FePb in P6/mmm (spins 120° order) was studied in AM05, where its computed band gap equals 0.00 eV.
Within DFT-PBEsol, Ta3Ag in Pm-3n is found to have a bulk modulus of 200 GPa.
Within DFT-r2SCAN, CsRb2Ag3As2 in R-3m, No. 166 is found to have a volume of 30.9 Å³/atom.
Within AM05, AgAlS2 in Ama2, No. 40 is found to have a volume of 21.2 Å³/atom. In the lab, AgAlS2 (P3m1) shows a volume of 18.14 Å³/atom (diffraction).
Sc4AsTeSe3 in P1, No. 1 (Cm order) was studied in DFT-PBEsol, where its volume equals 22.5 Å³/atom.
Ga2AlB2N5 in R3m, No. 160 was studied in HSE06+BSE, where its refractive index at 589 nm with excitons equals 2.312.
CoNi5 in Cmmm was studied in DFT-PBEsol, where its density of states within about 0.2 eV of the Fermi level equals 1.374 states/eV per atom, its spin polarisation near the Fermi level equals -77.58 % and its largest spin moment on one atom equals 1.713 μB.
Within DFT-PBEsol, Ag5Pd3Al in Imm2, No. 44 (+2.4% biaxial strain in the (010) plane) is found to have a volume of 16.0 Å³/atom.
Within DFT-r2SCAN, CuAl3 in P63/mmc, No. 194 is found to have a density of states within about 0.2 eV of the Fermi level of 0.387 states/eV per atom.
VPd5Si in P4/mmm, No. 123 was studied in r²SCAN+D3(BJ)-ATM, where its volume equals 14.7 Å³/atom.
VAu2 in Cmcm, No. 63 was studied in DFT-PBEsol, where its volume equals 16.0 Å³/atom. Experimentally, it has a volume of 15.93 Å³/atom (diffraction).
Within DFT-PBEsol, Cr2CoGe in F-43m (remark: doubtful) is found to have a volume of 11.6 Å³/atom.
Within DFT-PBEsol, Ni7Mg in Fm-3m, No. 225 (-0.5% biaxial strain in the (001) plane) is found to have a volume of 10.9 Å³/atom.
Within PET-OMat-S (machine-learned potential), NaIn2GaI4 in P2/m is found to have a lowest optical phonon at the zone centre (negative if imaginary) of 24.85 cm⁻¹.
Within rev-vdW-DF2, HfH2S2 in C2/m, No. 12 (remark: doubtful) is found to have an electron effective mass of 0.57 m_e.
Within SCAN+rVV10, Hf2PdNiSi4 in Pm, No. 6 is found to have a computed band gap of 0.00 eV.